DFT results

monoclinic barium strontium lead selenide Ba$_{2}$SrPbSe$_{4}$ (P2/m, No. 10), (001) in-plane biaxial strain of +0.75%
functional: r²SCAN
lattice constant a: 7.929 Å
lattice constant b: 4.590 Å
lattice constant c: 7.852 Å
density: 5.466 g/cm³
mean distance to the nearest neighbour: 3.197 Å
shortest distance from Ba to its first shell of neighbours: 3.285 Å

tetragonal silver yttrium gallium selenide Ag$_{2}$YGaSe$_{4}$ (I-4, No. 82)
functional: GGA-PBEsol
volume: 26.7 Å³ per atom

hexagonal magnesium zinc oxide MgZnO$_{2}$ (P6$_{3}$mc, No. 186)
functional: HSE06
theoretical smallest direct gap: 3.425 eV
measured: MgZnO2 (alloy, P63mc): band gap = 4.5 eV (film)

tetragonal Si$_{5}$C$_{3}$Ge$_{2}$ (I-4m2, No. 119), (001) in-plane biaxial strain of +0.8%
functional: r²SCAN
lowest optical phonon at the zone centre (negative if imaginary): 88.12 cm⁻¹

chalcopyrite cadmium tin arsenide, (100) in-plane biaxial strain of -1%
functional: r²SCAN
volume: 28.1 Å³ per atom

tetragonal rubidium magnesium chloride Rb$_{2}$MgCl$_{4}$ (I4/mmm, No. 139)
functional: HSE06
theoretical band gap: 6.24 eV

cubic boron arsenide (F-43m, No. 216), under 12 GPa
functional: r²SCAN+D4
static dielectric constant: 9.2

WZrS2Se2 (P3m1), +1.6% biaxial strain in the (0001) plane
functional: optB88-vdW
volume: 22.5 Å³ per atom

Rb2Ca2H4ClF (I4/mmm)
functional: SG4
volume: 20.0 Å³ per atom

cubic sodium niobium selenide Na$_{3}$NbSe$_{4}$ (I-43m, No. 217)
functional: HSE06
theoretical smallest direct gap: 2.107 eV
hole mass (harmonic mean over directions): 0.644 m_e

rhombohedral As$_{2}$S$_{2}$Se (R-3m, No. 166)
functional: rVV10
formation energy: -0.14 eV per atom

monoclinic Y$_{2}$SeS$_{2}$ (C2/c, No. 15)
functional: AM05
remark: doubtful: it includes the strain energy of another functional's geometry
energy of mixing from Y2Se3 and Y2S3 in the C2/c structure: -8.324 meV/atom

K2InH5 (P4/mmm)
functional: PET-MAD-S 1.6+D3(BJ) (machine-learned potential)
shear modulus (Hill average): 10.09 GPa
Young's modulus (Hill average): 24.97 GPa
elastic constant C11: 27.40 GPa
elastic constant C12: 3.18 GPa
elastic constant C13: 9.44 GPa
elastic constant C33: 54.44 GPa

BaGa2Se4 (Cccm)
functional: PET-OMat-S (machine-learned potential)
highest zone-centre vibration of the computed cell: 273.6 cm⁻¹

La2ScSnN (P4/mmm), on the lattice of La2YSnN
functional: AM05
density of states within about 0.2 eV of the Fermi level: 0.912 states/eV per atom

ZnAlPS (R3m)
functional: r²SCAN
volume: 20.0 Å³ per atom